According to r²SCAN+D3(BJ), triclinic C5H9NO3S (space group P1) has a computed lowest direct bandgap of 4.639 eV.
According to M06, tetragonal CuInSeS (space group P-4) has a computed lowest direct bandgap of 1.435 eV. Experimentally, CuInSeS (alloy, I-42d) has a band gap of 1.2 eV.
According to DD-RSH-CAM, tetragonal Al2SnSe (space group I-42d) (P = 4 GPa) has a computed lowest direct bandgap of 1.719 eV.
At the N12-SX level, C11H7N (space group P21) (at 1.5 GPa) shows a computed lowest direct bandgap of 3.442 eV.
At the rev-vdW-DF2 level, orthorhombic S (space group Pnnm) (+3% equibiaxial strain in (001), other strain components zero) shows a computed lowest direct bandgap of 2.287 eV.
According to HSE06, β-Li3PO4 (-1% uniaxial strain parallel to [100]) has a computed lowest direct bandgap of 7.958 eV. In experiments on unstrained Li3PO4 (Pnma), the optical gap is 8.37 eV (single crystal, 78 K, optical absorption edge at K = 100 cm-1).
At the r2SCAN level, 1T-HfSe2 (strained +3.38% in shear between [11-20] and [1-100]) shows a computed lowest direct bandgap of 1.518 eV. In the lab, unstrained HfSe2 (1T, P-3m1) shows a smallest direct gap of 2.02 eV (reflectivity).
According to DD-r²SCANH, triclinic C16H48Ge4Tl2P2 (space group P-1) has a computed lowest direct bandgap of 5.833 eV.
At the B3LYP level, hexagonal InN (strained +3.38% in shear between [1-100] and [11-20]) shows a computed lowest direct bandgap of 0.880 eV, a ΔE vs. the undeformed cell of 3.905 meV atom⁻¹ and a shear stress of 2.244 GPa. In experiments on unstrained InN (P63mc), the band gap is 0.7 eV (photoluminescence).
According to DSH, PbAg2C2O6 (space group P-3) has a computed lowest direct bandgap of 5.719 eV.
At the r2SCAN level, rhombohedral KScIn2Br6 (space group R3) (P = 1.5 GPa) (remark: doubtful) shows a computed lowest direct bandgap of 2.930 eV.
At the r²SCAN+rVV10 level, K2ZnSe2 (space group Ibam) shows a computed lowest direct bandgap of 2.717 eV. Experiment gives K2ZnSe2 (Ibam) a band gap of 3.4 eV (powder, diffuse reflectance).
At the r²SCAN+D3(BJ) level, triclinic C20H17N3O3 (space group P1) (P = 0.5 GPa) shows a computed lowest direct bandgap of 3.256 eV.
At the r2SCAN level, C3H9Br2ISe (space group C2/c) shows a computed lowest direct bandgap of 2.569 eV.
According to GW (G₀W₀@r²SCAN), tetragonal CTe2 (space group P4_2/mnm) has a computed lowest direct bandgap of 2.739 eV.
At the LDA level, cubic CuScF4 (space group P-43m) (P = 4 GPa) shows a computed lowest direct bandgap of 1.472 eV.